{"compound": "corundum-type thallium sesquioxide", "observed": "Tl2O3 (cubic bixbyite-type, Ia-3): bulk modulus 156 GPa (300 K, high-pressure angle-dispersive powder XRD)", "method": "DFT (LDA)", "B0 [GPa]": 130}
{"compound": "Re2GaCsO6", "space_group": "P4/mmm", "system": "-1% isotropic strain within the (001) plane", "method": "DFT-PBEsol", "near-Fermi-level density of states (DOS, window half-width ≈ 0.2 eV) [states/eV per atom]": 0.568, "spin polarisation of the electronic states near the Fermi level [%]": -24.69, "mean in-plane normal stress in the tension-positive convention [GPa]": -3.981}
{"compound": "Al2BiScO6", "space_group": "R3", "system": "uniaxially strained by -1.6% along [1-100]", "method": "DFT-PBE", "unit-cell edge length a [Å]": 5.218, "unit-cell edge length c [Å]": 13.41, "ρ_calc [g/cm³]": 6.292, "average nearest-neighbor distance ⟨dNN⟩ [Å]": 1.963, "distance from oxygen to the closest atom in its first coordination shell [Å]": 1.869, "d_max from O to its first coordination shell [Å]": 2.350}
{"compound": "Fe4Co3Pd", "space_group": "P4/mmm", "method": "DFT (LDA)", "magnetic moment [μB per atom]": 2.01}
{"compound": "GaInPAs", "space_group": "P3m1", "system": "uniaxially strained by +1.5% along [0001]", "method": "SCAN", "calculated direct band gap [eV]": 0.541}
{"compound": "silicon dioxide", "space_group": "C2", "observed": "SiO2 (amorphous): electron mass 0.5 m_e (film, tunnelling effective mass, thermally grown thin oxide, Fowler-Nordheim tunnelling)", "method": "DFT-PBEsol", "CBM effective mass [m0]": 0.54}
{"compound": "gamma-CuTi-type AgTi", "system": "uniaxially strained by +0.75% along [001]", "method": "DFT-PBEsol", "avg. transverse strain εT [%]": -0.297}
{"compound": "4H-silicon carbide", "observed": "SiC (R3m): volume 10.34 Å³/atom (diffraction)", "method": "DFT-PBE", "volume [Å3/atom]": 10.5}
{"compound": "ordered Al0.5In0.5As", "space_group": "P4/mmm", "method": "DFT-PBEsol", "E_f [eV/atom]": 0.06}
{"compound": "PdPtS4", "system": "2D sheet, -1.5% in-plane biaxial strain", "method": "PBE0@PBE", "CBM depth below vacuum [eV]": 4.62}
{"compound": "Ge2SbAsTe5", "space_group": "P3m1", "system": "-0.8% isotropic strain within the (0001) plane", "method": "rev-vdW-DF2", "unit-cell edge length a [Å]": 4.179, "unit-cell edge length c [Å]": 17.02, "ρ_calc [g/cm³]": 6.320, "average nearest-neighbor distance ⟨dNN⟩ [Å]": 2.948, "distance from antimony to the closest atom in its first coordination shell [Å]": 2.997, "d_max from Sb to its first coordination shell [Å]": 3.173}
{"compound": "CsCuS2", "space_group": "Cmcm", "method": "DFT-PBEsol", "remark": "doubtful", "direction-averaged optical dielectric constant": 5.672, "n∞ (orientational average)": 2.382}
{"compound": "hexagonal diamond (carbon)", "system": "-1% isotropic strain within the (0001) plane", "observed": "unstrained C (diamond, Fd-3m): highest zone-centre phonon 1332 cm⁻¹ (single crystal, Raman)", "method": "MACE-MPA-0 (machine-learned potential)", "remark": "without LO-TO splitting", "highest-frequency Γ mode without LO–TO splitting [cm-1]": 1247}
{"compound": "copper chromium disulfide", "space_group": "R-3m", "method": "PET-OMat-S (machine-learned potential)", "G_VRH [GPa]": 22.21, "Young's modulus (Voigt–Reuss–Hill average) [GPa]": 60.75, "elastic modulus C11 [GPa]": 99.51, "elastic modulus C12 [GPa]": 35.65, "elastic modulus C13 [GPa]": 58.82, "elastic modulus C33 [GPa]": 263.6}
{"compound": "PbLi2GeS4", "space_group": "I-42m", "method": "PET-OMat-S (machine-learned potential)", "volume [Å3/atom]": 21.4}
{"compound": "GaCu2ScO4", "space_group": "P-3m1", "method": "DFT-PBEsol", "E_f [eV/atom]": -1.90}
{"compound": "mercuric telluride", "space_group": "F-43m", "observed": "longitudinal speed of sound 2.76 km/s (298 K), Debye temperature 147.5 K", "method": "DFT-r2SCAN", "longitudinal acoustic velocity (polycrystalline average) [km s⁻¹]": 2.758, "transverse acoustic velocity vT in polycrystalline form [km s⁻¹]": 1.340, "Debye temperature derived from elastic moduli [K]": 136.4}
{"compound": "L12 Co3Ti", "space_group": "Pm-3m", "system": "at 8 GPa", "method": "DFT-PBEsol", "near-Fermi-level density of states (DOS, window half-width ≈ 0.2 eV) [states/eV per atom]": 1.240, "average Fermi velocity [10⁵ m/s]": 2.504, "spin polarisation of the electronic states near the Fermi level [%]": -18.28}
{"compound": "ordered SnS0.5Te0.5", "space_group": "Cm", "system": "uniaxially strained by -1% along [100]", "method": "PET-MAD-S 1.6 (machine-learned potential)", "volume [Å3/atom]": 29.2}
{"compound": "CdKSb", "space_group": "P4/nmm", "system": "+3% isotropic strain within the (001) plane", "method": "PET-OMat-S (machine-learned potential)", "volume [Å3/atom]": 34.5}
{"compound": "Mg2HgZnS4", "space_group": "Cm", "method": "DFT-PBEsol", "ρ_calc [g/cm³]": 4.111, "average nearest-neighbor distance ⟨dNN⟩ [Å]": 2.398, "unit-cell edge length a [Å]": 14.69, "b lattice parameter [Å]": 3.987, "unit-cell edge length c [Å]": 6.876, "conventional unit cell angle β [degrees]": 117.3}
{"compound": "NbTaNa2O6", "space_group": "R3", "system": "-1% isotropic strain within the (0001) plane", "method": "DFT-PBE", "strain-induced change in total energy [meV per atom]": 2.566, "mean in-plane normal stress in the tension-positive convention [GPa]": -2.879}
{"compound": "InGa2AlSe6", "space_group": "R3", "system": "-1.6% biaxial strain in the (0001) plane", "method": "DFT-PBEsol", "unit-cell edge length a [Å]": 6.455, "unit-cell edge length c [Å]": 17.93, "ρ_calc [g/cm³]": 5.814, "average nearest-neighbor distance ⟨dNN⟩ [Å]": 2.518, "distance from selenium to the closest atom in its first coordination shell [Å]": 2.497, "d_max from Se to its first coordination shell [Å]": 2.832}
{"compound": "NbTa2Si6", "space_group": "C222", "method": "DFT-PBE", "volume [Å3/atom]": 14.7}
{"compound": "Ge3SnTi2O9", "space_group": "P4/mmm", "method": "PBE+U", "volume [Å3/atom]": 12.5}
{"compound": "AlGaPSb", "space_group": "Pmm2", "method": "rev-vdW-DF2", "volume [Å3/atom]": 25.2}
{"compound": "WTa6B7", "space_group": "C2/m", "method": "DFT (LDA)", "volume [Å3/atom]": 11.5}
{"compound": "monoclinic GaInO3", "system": "-0.8% isotropic strain within the (001) plane", "method": "DFT-PBEsol", "CBM effective mass [m0]": 0.21}
{"compound": "NiCoGeSi", "space_group": "P2_1", "system": "(001) plane strained biaxially by +1.6%, remaining dimensions unchanged", "method": "WC", "near-Fermi-level density of states (DOS, window half-width ≈ 0.2 eV) [states/eV per atom]": 0.486, "strain-induced change in total energy [meV per atom]": 7.815, "mean in-plane normal stress in the tension-positive convention [GPa]": 6.236}
{"compound": "MoNbTe4", "system": "2D sheet", "method": "DFT-PBE", "E_f [eV/atom]": -0.34}
{"compound": "hexagonal boron nitride", "system": "strained +1.12% in shear between [11-20] and [1-100]", "method": "GFN1-xTB (tight binding)", "strain-induced change in total energy [meV per atom]": 1.079, "tangential stress [GPa]": 3.380}
{"compound": "Sn2Pb3Si3", "space_group": "P3m1", "method": "LDA+SOC", "near-Fermi-level density of states (DOS, window half-width ≈ 0.2 eV) [states/eV per atom]": 0.168}